{"formula": "Ni2AgCuIn2", "sg": "P3m1", "case": "-2% biaxial strain in the (11-20) plane", "xc": "r²SCAN", "density of states within about 0.2 eV of the Fermi energy [states/eV per atom]": 0.449, "average in-plane stress (tensile positive) [GPa]": -4.160}
{"formula": "Ti3Ir", "sg": "No. 225", "xc": "r²SCAN", "remark": "doubtful: the cells may be in different spin or electronic states, so their differences needn't come from the stated change", "cell volume per atom [Å3/atom]": 15.4, "lab value": "Ti3Ir (Pm-3n): volume = 15.71 Å³/atom (diffraction)"}
{"formula": "AlSbSiS", "sg": "P3m1", "xc": "r²SCAN+D3(BJ)", "calculated band-gap energy [eV]": 1.03}
{"formula": "TiIrPtFe", "sg": "No. 47", "xc": "RPA@PBEsol", "remark": "doubtful: it includes the strain energy of another functional's geometry", "E_form [eV per atom]": -0.66}
{"formula": "foordite tin niobate", "xc": "r²SCAN", "cell parameter a [Å]": 17.17, "cell parameter along the b axis [Å]": 4.891, "lattice parameter c [Å]": 5.587, "density [g/cm^3]": 5.673, "nearest-neighbor distance averaged over all atoms [Å]": 1.910, "angle between the a and c axes of the conventional cell [°]": 91.42, "lab value": "SnNb2O6 (C2/c): a = 17.12 Å (film, 20 nm, X-ray diffraction, on the paper's own axes)"}
{"formula": "Ga2Se5", "sg": "I4/m", "xc": "rSCAN", "electron effective mass [m_e]": 0.25}
{"formula": "Zr2Ag3", "sg": "No. 139", "xc": "HISS", "density of states within about 0.2 eV of the Fermi energy [states/eV per atom]": 0.734}
{"formula": "MnAsS4", "sg": "No. 12", "xc": "r²SCAN", "remark": "doubtful: it includes the strain energy of another functional's geometry", "E_form [eV per atom]": -0.43}